First-principles data

crystal; symmetry; method; result; expt.
LuCoC2; Amm2; HSE06 hybrid DFT; TD 495 K; Debye temperature 444 K (orthorhombic CeNiC2-type, calorimetric, low temperature specific heat)
Ni2HfGa; Fm-3m; vdW-DF3-opt2; lattice parameter along the a axis 6.038 Å; a = 6.045 Å (diffraction)
inverse spinel MgIn₂S₄; Imma; DFT (PBEsol); E_form -0.85 eV/atom; -
M'-YTaO₄; -; r2SCAN0; "lattice parameter along the a axis 5.095 Å; unit-cell parameter b 5.435 Å; c-axis lattice parameter 5.280 Å; lattice angle β 96.45 deg"; a = 5.295, b = 5.46, c = 5.108 Å (M' monoclinic, 300 K, P2/a setting, powder XRD, on the paper's own axes)